First-principles data

In experiments on ZnFe2O4 (Fd-3m), the ordered moment is 3 μB (single crystal, for Fe, 6 K, single-crystal neutron diffraction). Calculations on spinel ZnFe2O4 (Fd-3m, cubic) with PBE+D3 yield a local spin moment on Fe of 3.60 μ_B and a local spin moment on O of 0.08 μ_B.

As measured, USi3 (Pm-3m) has a = 4.034 Å (L12 type). With SCAN, we obtain for USi3 (Pm-3m) a lattice parameter a of 3.975 Å.

Calculations on ScSI (Pmmn, orthorhombic) with revPBE+D3 (remark: it relaxed far from the starting structure) yield a lattice parameter a of 3.852 Å, a unit cell dimension b of 5.052 Å and a lattice parameter c of 8.545 Å.

Experiment gives Ti2O3 (R-3c) a volume of 10.53 Å³/atom (diffraction). With MS2, we obtain for corundum-type Ti2O3 (R-3c) an average volume per atom of 10.3 Å³/atom.

Measurements on KTaO3 (Pm-3m) find a shear modulus of 124 GPa, a Young's modulus of 316 GPa, a Poisson's ratio of 0.27, a C11 of 434.4 GPa (cubic perovskite, single crystal, Brillouin scattering) and a C12 of 102.7 GPa (cubic perovskite, single crystal, Brillouin scattering). Calculations on KTaO3 (Pm-3m) with vdW-DF3-opt2 yield an effective isotropic shear modulus μ of 128 GPa, an E (polycrystalline average) of 317 GPa, a ν (polycrystalline) of 0.236, a C11 of 447 GPa, a C12 of 77.5 GPa and a C13 of 77.5 GPa.

As measured, Ag3VO4 (C2/c) has a = 10.188, b = 4.975, c = 10.201 Å (single crystal, 153 K, single-crystal X-ray diffraction, on the paper's own axes). With RPBE, we obtain for monoclinic Ag3VO4 a lattice parameter a of 11.642 Å, a unit cell dimension b of 5.399 Å, a lattice parameter c of 10.516 Å and an interaxial angle β of 119.97 deg.

As measured, Ta4AlC3 (P63/mmc) has a volume of 12.64 Å³/atom (293 K, diffraction). Calculations on Ta4AlC3 (P63/mmc) with revPBE yield an average volume per atom of 13.0 Å³/atom.

Experiment gives GaP (F-43m) a highest zone-centre phonon of 367 cm⁻¹ (zinc blende, Raman spectroscopy). Calculations on GaP (gallium phosphide) with MS2 (remark: without LO-TO splitting) yield a highest Γ-point phonon frequency of 366 cm⁻¹.

As measured, La2O3 (Ia-3) has a volume of 18.62 Å³/atom (diffraction). Calculations on A-La2O3 with B3LYP yield an average volume per atom of 16.9 Å³/atom.

With r2SCAN+D3, we obtain for Nb3Br8 (niobium bromide) (R-3m, rhombohedral) (remark: in its own antiferromagnetic order) a net spin moment of 0.00 Bohr magnetons per atom.

With hybrid DFT (HSE06), we obtain for infinite-layer LaNiO2 a ΔH_f of -2.46 eV atom⁻¹.

With B3LYP, we obtain for GdB6 (Pm-3m) a ΔH_f of -0.47 eV atom⁻¹.

In experiments on ZnSe (F-43m), a = 5.66 Å (cF8). With vdW-DF-cx, we obtain for zinc-blende ZnSe (F-43m) a lattice parameter a of 5.662 Å.

With DFT-PBEsol, we obtain for Ba2GdInTe5 (barium gadolinium indium telluride) (Cmc21, orthorhombic) (remark: in its own antiferromagnetic order) a net spin moment of 0.00 Bohr magnetons per atom.

Calculations on B1 CeS with revTPSS yield a net spin moment of 0.00 Bohr magnetons per atom.

When KBr (Fm-3m) is measured, the bulk modulus is 15.1 GPa (rock salt, single crystal, from stiffness constants). With revTPSS, we obtain for NaCl-type KBr an incompressibility of 13 GPa.

With optB88-vdW, we obtain for TiNi austenite a local spin moment on Ti of 0.00 μ_B and a local spin moment on Ni of 0.00 μ_B.

Measurements on InNbO4 (P2/c) find a volume of 11.96 Å³/atom (diffraction). Calculations on InNbO4 (P2/c) with r2SCAN0 yield an average volume per atom of 11.8 Å³/atom.

In experiments on KCu4AsS4 (P21), the volume is 19.65 Å³/atom (293 K, diffraction). With DFT (r2SCAN), we obtain for KCu4AsS4 (P21, monoclinic) an average volume per atom of 19.4 Å³/atom.

With DFT (LDA), we obtain for paraguanajuatite (Bi2Se3) a C33 of 52.5 GPa, a C44 of 31.2 GPa and a C66 of 33.6 GPa.

In the lab, Cr2AlC (P63/mmc) shows a bulk modulus of 165 GPa (MAX phase). With vdW-DF3-opt2, we obtain for Cr2AlC MAX phase an incompressibility of 183 GPa.

Experiment gives NaIO4 (I41/a) a formation enthalpy of -429.3 kJ/mol (298.15 K). Calculations on scheelite-type NaIO4 (I41/a) with revPBE yield a ΔH_f of -0.48 eV atom⁻¹.

Measurements on Co2MnSi (Fm-3m) find a formation enthalpy of -169.6 kJ/mol (powder, 298 K, high-temperature direct synthesis calorimetry). With DFT-PBEsol, we obtain for Heusler Co2MnSi a ΔH_f of -0.45 eV atom⁻¹.

Calculations on 1T-VSe2 with HSEsol yield a local spin moment on V of 1.27 μ_B.

As measured, CdS (F-43m) has a band gap of 2.42 eV (sphalerite, 298 K). Calculations on zinc-blende CdS (F-43m, cubic) with RPBE yield a computed bandgap energy of 1.13 eV.

As measured, CaO (Fm-3m) has a smallest direct gap of 6.88 eV (NaCl type, single crystal, 2 K, direct gap at X point). Calculations on CaO (calcium oxide) with hybrid DFT (HSE06) yield a computed E_g^dir of 5.74 eV.

As measured, Pd2Ga (Pnma) has a formation enthalpy of -193 kJ/mol (give or take 0.021, by high-temperature direct synthesis calorimetry). Calculations on the Pd-Ga compound Pd2Ga (Pnma, orthorhombic) with optB86b-vdW yield a ΔH_f of -0.63 eV atom⁻¹.

Calculations on CuHg(SeO3)2 (P21/c, monoclinic) with r2SCAN+U (remark: in its own antiferromagnetic order) yield a net spin moment of 0.00 Bohr magnetons per atom.

Experiment gives AuGa2 (Fm-3m) a = 6.06 Å (C1 (fluorite or antifluorite type)). Calculations on fluorite-type AuGa2 with HSE06+D3 yield a lattice parameter a of 5.999 Å.

When H3PO4 (P21/c) is measured, the formation enthalpy is -1279 kJ/mol (monoclinic). With DFT-PBEsol, we obtain for H3PO4 (P21/c, monoclinic) a ΔH_f of -1.63 eV atom⁻¹.

Calculations on Ba3Er2P4S16 (Pbcn, orthorhombic) (at the r2SCAN geometry) with r2SCAN0 (remark: 4f levels left out) yield a computed E_g^dir of 4.37 eV.

Calculations on Ba2ZnWO6 (Fm-3m) with DFT (LDA) (remark: of the electrons alone, at long wavelengths) yield a real part of the refractive index of 2.24 and a birefringence of 0.000.